PBE run on LuPd3 in Pm-3m finished: mean atomic volume = 17.1 Å³ per atom [lab value: volume 16.43 Å³/atom (diffraction)]
LDA run on PbFCl-type BaFCl finished: mean atomic volume = 21.7 Å³ per atom [lab value: volume 23.56 Å³/atom (diffraction)]
r2SCAN run on ZrTiN in Pmn21 finished: mean atomic volume = 14.2 Å³ per atom
PBEsol run on 3C-silicon carbide in F-43m, at 3 GPa finished: mean atomic volume = 10.2 Å³ per atom [lab value: SiC (F-43m) at ambient pressure: volume 10.35 Å³/atom (diffraction)]
PBEsol run on Ni3Y2S2 in R-3m finished: mean atomic volume = 16.3 Å³ per atom
PBEsol run on antifluorite Rb2Se in Fm-3m, -2.25% biaxial strain in the (001) plane finished: mean atomic volume = 40.6 Å³ per atom [lab value: unstrained Rb2Se (Fm-3m): volume 42.97 Å³/atom (diffraction)]
PET-OMAD-S (machine-learned potential) run on CsCl-type cesium bromide finished: mean atomic volume = 38.1 Å³ per atom
PW91 run on InTe (indium monotelluride) in Fm-3m, at 8 GPa finished: mean atomic volume = 26.9 Å³ per atom [lab value: InTe (Fm-3m) at ambient pressure: volume 29.22 Å³/atom (diffraction)]
MACE-MPA-0 (machine-learned potential) run on Ti2CGe MAX phase in P63/mmc, at 12 GPa finished: mean atomic volume = 12.5 Å³ per atom
MACE-MPA-0 (machine-learned potential) run on In2AlAs2Sb in I-4m2 finished: mean atomic volume = 29.3 Å³ per atom
optB88-vdW run on AgCuGa in P3m1 finished: mean atomic volume = 15.6 Å³ per atom
PBE run on PtCu3 in Pm-3m finished: mean atomic volume = 13.0 Å³ per atom